Hf3Co [Cmcm] by r2SCAN+rVV10 => atomic volume 19 A^3/atom
Cu2In2TeSeS2 [P1] by PET-OMat-S+D3(BJ) (machine-learned potential) => atomic volume 24 A^3/atom
La-Au-Cu compound La<sub>4</sub>Au<sub>3</sub>Cu [Pmm2] by PET-OMat-S (machine-learned potential) => atomic volume 27 A^3/atom
Al3BAs2P2 [Cm] by DFT-PBEsol => atomic volume 19 A^3/atom
Ni2AgSn [Ama2] by PET-MAD-S 1.6 (machine-learned potential) => atomic volume 15 A^3/atom
Co2Al3 [P-3m1] by BEEF-vdW => atomic volume 14 A^3/atom
ytterbium niobium oxide YbNbO<sub>4</sub> [I4<sub>1</sub>/amd] by DFT-r2SCAN => atomic volume 14 A^3/atom
AgGaTeSe [I212121] by N12 => atomic volume 27 A^3/atom
gold indium antimonide Au<sub>4</sub>In<sub>3</sub>Sb<sub>3</sub> [P3m1] by DFT-r2SCAN => atomic volume 24 A^3/atom
Pb<sub>4</sub>SnSe<sub>3</sub>TeS [Pm] by SOGGA => atomic volume 28 A^3/atom
aluminum zirconium titanium oxide Al<sub>4</sub>ZrTi<sub>2</sub>O<sub>12</sub> [R-3] by DFT-PBEsol => atomic volume 10 A^3/atom
gadolinium tantalum niobium oxide Gd<sub>2</sub>TaNbO<sub>8</sub> [P2] by SevenNet-l3i5 (machine-learned potential) => atomic volume 13 A^3/atom
Nb<sub>4</sub>Ir<sub>4</sub>Ga<sub>2</sub>BiSb [I-4] by DFT-r2SCAN => atomic volume 19 A^3/atom
Hf2S3Se [Pm] by r2SCAN+D3(BJ) => atomic volume 23 A^3/atom
zinc phosphide ZnP<sub>2</sub> [Pna2<sub>1</sub>] by r2SCAN+D3(BJ) => atomic volume 19 A^3/atom [expt.: ZnP2 (P43212): volume = 19.82 Å³/atom (diffraction)]
HgMgSe2 [I-42d] by PET-OMat-S (machine-learned potential) => atomic volume 29 A^3/atom
CdZnGe<sub>2</sub>As<sub>4</sub> [I-4] by DFT-r2SCAN => atomic volume 24 A^3/atom
rubidium beryllium chloride RbBeCl<sub>3</sub> [Cmc2<sub>1</sub>] by DFT-PBEsol => atomic volume 26 A^3/atom
SnPbSi4Ge6 [C2] by PET-OMat-S (machine-learned potential) => atomic volume 25 A^3/atom
Ba-Rh compound Ba<sub>3</sub>Rh [Cmcm] by SevenNet-l3i5 (machine-learned potential) => atomic volume 44 A^3/atom
V-Cr-Os-Ru compound V<sub>6</sub>CrOs<sub>4</sub>Ru [Imm2] by DFT-r2SCAN => atomic volume 13 A^3/atom
MgAl2SnAs4 [I-42m] by DFT-r2SCAN (remark: doubtful: two programs disagree under PBEsol) => atomic volume 25 A^3/atom
RbAlSbH [R3m] by MACE-MPA-0 (machine-learned potential) => atomic volume 27 A^3/atom
magnesium cadmium zinc telluride MgCdZnTe<sub>3</sub> [Imm2] by DFT-HSE06 => atomic volume 33 A^3/atom
GeSi<sub>5</sub>C<sub>2</sub> [P3m1] by DFT-r2SCAN => atomic volume 15 A^3/atom
ZnGeO<sub>3</sub> [Pnma] by MACE-MPA-0 (machine-learned potential) => atomic volume 10 A^3/atom
Sr<sub>5</sub>CaSeTe<sub>5</sub> [Cm] by PET-MAD-S 1.6+D3(BJ) (machine-learned potential) => atomic volume 35 A^3/atom
InAl3As4 [P1] by DFT-HSE06 => atomic volume 24 A^3/atom
B<sub>4</sub>Te<sub>3</sub>SeS<sub>4</sub> [P1] by PET-MAD-S 1.6+D3(BJ) (machine-learned potential) => atomic volume 26 A^3/atom
Ca<sub>4</sub>N<sub>2</sub>ClI [R-3m] by DFT-HSE06 => atomic volume 21 A^3/atom
francium lithium arsenide FrLi<sub>2</sub>As [Pmmn] by r2SCAN+D3(BJ)+SOC => atomic volume 27 A^3/atom
Ta-Rh compound TaRh<sub>2</sub> [C2/m] by HISS => atomic volume 15 A^3/atom